DFT results

When FeNi2ZnAl2 (Pm) (+2% uniaxial strain along [001]) is calculated with DFT-PBE, the magnetic moment is 0.07 μB per atom.
We ran PBE+D3(BJ) on WMoS2Se2 (P-6m2) (-0.5% biaxial strain in the (0001) plane) and found that its energy relative to the unstrained cell is 0.828 meV/atom and its mean in-plane stress, positive in tension is -1.328 GPa.
We ran DFT-PBEsol on pyrochlore Cd2Sb2O7 (+3% uniaxial strain along [001], other dimensions held) (remark: doubtful: the differences between the cells may be largely numerical noise or rounding) and found that its hole mass (harmonic mean over directions) is 2.650 m_e.
When wurtzite ZnS (P63mc) (-1.2% biaxial strain in the (0001) plane) is calculated with DFT-PBE (remark: without LO-TO splitting), the highest zone-center phonon is 326 cm⁻¹. In the lab, unstrained ZnS (F-43m) shows a highest zone-centre phonon of 277 cm⁻¹ (Raman scattering at room temperature).
We ran DFT-PBEsol on AlVO4 (I41/a) and found that its hole mass (harmonic mean over directions) is 1.510 m_e.
We ran DFT-PBE on FeNi5 (P-3m1) (at 2 GPa) and found that its change in volume is -1.010 %.
We ran MACE-MPA-0+D3(BJ) (machine-learned potential) on Sr2ZrHfO6 (P4/mbm) and found that its volume is 13.9 Å³ per atom.
We ran DFT-PBEsol on GaAlP2 (P-4m2) (-0.8% biaxial strain in the (100) plane) and found that its volume is 20.1 Å³ per atom.
When Zr3Si3P8 (P-6) (at 10 GPa) is calculated with DFT-r2SCAN, the density of states within about 0.4 eV of the Fermi level is 0.283 states/eV per atom.
When InGa5N6 (Cm) (+3% uniaxial strain along [100], other dimensions held) is calculated with DFT-PBEsol, the mean distance to the nearest neighbour is 1.976 Å, the shortest distance from Ga to its first shell of neighbours is 1.943 Å and the longest distance from Ga to its first shell of neighbours is 2.023 Å.
When LaScO3 (P3m1) is calculated with PET-OMat-S (machine-learned potential), the lowest optical phonon at the zone centre (negative if imaginary) is 126.1 cm⁻¹.
We ran DFT-r2SCAN on Pd3Cu3Sn2 (R-3m) (on the lattice of Ni3Cu3Sn2) and found that its density of states within about 0.2 eV of the Fermi level is 0.266 states/eV per atom.
When ScBN2 (R3m) is calculated with DFT-HSE06, the theoretical smallest direct gap is 3.903 eV.
When ilmenite-type ZnGeO3 (at 4.5 GPa) is calculated with DFT-PBEsol, the volume is 9.7 Å³ per atom.
We ran PBE+D3(BJ) on Nb2S3Se (P3m1) and found that its volume is 19.4 Å³ per atom.
We ran DFT-PBE on MnNbAs2 (P-3m1) and found that its theoretical band gap is 0.00 eV.
We ran PET-OMat-S (machine-learned potential) on Pd2V2GeSi3 (Pm) and found that its bulk modulus is 142 GPa.
We ran DFT-PBEsol on LiNO3 (R-3c) (remark: without LO-TO splitting) and found that its highest zone-center phonon is 1409 cm⁻¹. In experiments on LiNO3 (R-3c), the highest zone-centre phonon is 1385 cm⁻¹ (single crystal, polarized Raman spectroscopy).
When beta-Y2Si2O7 (C2/m) is calculated with r2SCAN+D3(BJ), the volume is 12.9 Å³ per atom. In the lab, Y2Si2O7 (C2/m) shows a volume of 12.92 Å³/atom (280 K, diffraction).
When MnI2 (C2/m) (-0.8% uniaxial strain along [010]) is calculated with DFT (LDA) (remark: doubtful), the electron effective mass is 1.10 electron masses.
When Li2AgSb (Cmcm) (+2.4% biaxial strain in the (001) plane, other dimensions held) is calculated with DFT (LDA), the lowest optical phonon at the zone centre (negative if imaginary) is 25.58 cm⁻¹.
We ran RPBE on PtPdSi (Pm) and found that its formation energy is -0.64 eV per atom.
We ran HSE06@PBE on Ge2SeTe (Cm) and found that its theoretical smallest direct gap is 0.965 eV.
When Al3Ga4As7 (R3m) is calculated with DFT (LDA), the hole mass (harmonic mean over directions) is 0.131 m_e.